crystal, space group, functional, result, measured
triclinic FeGaO3, "P1, #1", r2SCAN+U, net spin moment 0.00 μ_B/atom, "FeGaO3 (orthorhombic Pc2_1n, Pna21): saturation moment per atom 0.09 μB (ceramic, 5 K, vibrating sample magnetometry)"
Tm2GeI2, R-3m, r2SCAN+rVV10, "density of states effective mass for electrons 1.8 m₀; Nc at room temperature 6.2e+19 per cm³; energy separation between the two lowest conduction bands 2.46 eV; hole effective mass mp* 0.82 m₀; m*_DOS,h 1.8 m₀; effective valence band density of states (300 K) 6.1e+19 per cm³", -
rhombohedral BaIrSb2, "R-3m, #166", r2SCAN+rVV10, "CIE L* 68; CIELAB red-green coordinate a* -4; CIELAB b* (+ yellow, − blue) 1; C* value in CIELAB color space 4", -
CaTi2O4-type FeCr2O4, -, r2SCAN+U, C44 82.2 GPa; C55 46.7 GPa; C66 109 GPa, -
cubic CuCr4SnSe8, "F-43m, #216", r2SCAN+SOC, spin magnetization 0.46 T, -
cubic LaPtSi, "P213, #198", r2SCAN, closest Pt–Si contact distance 2.36 angstrom; closest La–Si contact distance 3.14 angstrom, -
triclinic C32H26O2, "P-1, #2", r2SCAN+rVV10, "density of states effective mass for electrons 6.5 m₀; Nc at room temperature 4.2e+20 per cm³; energy separation between the two lowest conduction bands 0.88 eV; hole effective mass mp* 5.8 m₀; m*_DOS,h 4.9 m₀; effective valence band density of states (300 K) 2.7e+20 per cm³", -
hexagonal Ta2FeGa3, "P63/mmc, #194", r2SCAN, K0 180 GPa, -